When AgSn (Cmcm, orthorhombic) is calculated with HISS (remark: doubtful), the average electron speed at the Fermi level is 11.06 10⁵ m/s.
When ZrRuAl₂ (Cmcm, orthorhombic) is calculated with r²SCAN, the E_form is -0.59 eV atom⁻¹.
We ran AM05 on Zn6InSn (P-6m2) and found that its volume is 17.4 Å^3/atom.
We ran GGA-PBEsol on PbZn4Se5 (Imm2) and found that its calculated electronic band gap is 1.13 eV.
When Cs2CaCd2Te4 (C2/m) is calculated with PET-MAD-S 1.6 (machine-learned potential), the volume is 38.4 Å^3/atom.
We ran PET-MAD-S 1.6 (machine-learned potential) on Cu3TaS3Se (R3m) and found that its C44 is 30.73 GPa, its Voigt-Reuss-Hill Poisson ratio ν_VRH is 0.246, its aggregate compressional wave velocity VP is 3.622 km/s, its isotropic aggregate VS is 2.101 km/s and its θD^el is 250.7 K.
When Ti₄N₂PSe (P-6m2, hexagonal) is calculated with WC, the DOS within ~0.2 eV of EF is 0.389 states/eV per atom.
We ran GGA-PBEsol on Ti₃Ta₃C₂N₄ (P3m1, trigonal) and found that its B0 is 312 GPa.
We ran HSE on ZnP₂ (P6₃/mmc, hexagonal) and found that its E_form is 0.15 eV atom⁻¹. In experiments on ZnP2 (phase not stated), the formation enthalpy is -101.7 kJ/mol (298 K, relative to white phosphorus).
We ran HSE06+BSE on B1 CaO ([110], [001] shear strain component = +3.6%) and found that its n(589 nm) with excitonic effects is 2.057. In experiments on unstrained CaO (Fm-3m), the refractive index is 1.837 (at 600 nm).
When AcScSO₆ (P312, trigonal) is calculated with GGA-PBEsol, the B0 is 146 GPa.
We ran PET-OMat-S (machine-learned potential) on TiCr₂ (Fd-3m, cubic) (+1% axial strain in the [111] direction) and found that its strain energy per atom is 0.732 meV atom⁻¹ and its uniaxial stress (+ tensile, − compressive) is 1.800 GPa.
When FeTaCSe₂ (P3m1, trigonal) is calculated with r²SCAN+D3(BJ), the E_form is -0.41 eV atom⁻¹.
We ran GGA-PBEsol on Ca₂FeO₃ (Immm, orthorhombic) and found that its B0 is 115 GPa.
When NbSe (P-6m2, hexagonal) is calculated with r²SCAN, the E_form is -0.68 eV atom⁻¹.
We ran CHGNet 0.3.0 (machine-learned potential) on Tl₃H₂Br (Immm, orthorhombic) (at 1.5 GPa) (remark: without LO-TO splitting) and found that its highest-frequency Γ mode without LO–TO splitting is 822 cm^-1.
We ran SOGGA on ordered HgGe₀.₅Si₀.₅As₂ (I-4, tetragonal) (+2% axial strain in the [001] direction) and found that its softest optical mode frequency at q = 0 (negative if unstable) is 23.84 cm^-1.
When ordered Sn₀.₂₅Si₀.₇₅O₂ (P-4, tetragonal) is calculated with HSE, the calculated electronic band gap is 5.87 eV.
When WPd₂ (Immm, orthorhombic) (+1% (001) biaxial strain) is calculated with HSEsol, the softest optical mode frequency at q = 0 (negative if unstable) is 117.6 cm^-1.
We ran r²SCAN on SnGe₆C (P3m1, trigonal) (uniaxial [0001] strain of +2.25%, laterally clamped) (remark: without LO-TO splitting) and found that its highest-frequency Γ mode without LO–TO splitting is 570 cm^-1.
We ran GGA-PBEsol on GeSi₂ (P2/m, monoclinic) and found that its calculated electronic band gap is 0.37 eV.
When RbAgGaF₆ (C2, monoclinic) is calculated with GGA-PBEsol, the volume is 17.7 Å^3/atom.
We ran PET-MAD-S 1.6 (machine-learned potential) on CuIn3P2Te2 (P-4m2) and found that its softest optical mode frequency at q = 0 (negative if unstable) is 47.76 cm^-1, its κl,avg (300 K) is 10.94 W/(m K), its in-plane (⊥ c) lattice thermal conductivity at room temperature is 12.24 W/(m K), its κL,c(300 K) is 8.352 W/(m K) and its average κL at room temperature (isotopically pure) is 11.14 W/(m K).
When Cr₃WCu₄Al₄ (I4mm, tetragonal) is calculated with MACE-MPA-0 (machine-learned potential), the Hill-averaged shear modulus GH is 74.48 GPa, the E_Hill is 194.6 GPa, the ω_max(Γ) of the simulation cell is 309.3 cm^-1, the mixing energy relative to CrCuAl and WCuAl in the P4/nmm structure is 15.41 meV atom⁻¹, the Voigt-Reuss-Hill Poisson ratio ν_VRH is 0.306 and the aggregate compressional wave velocity VP is 5.994 km/s.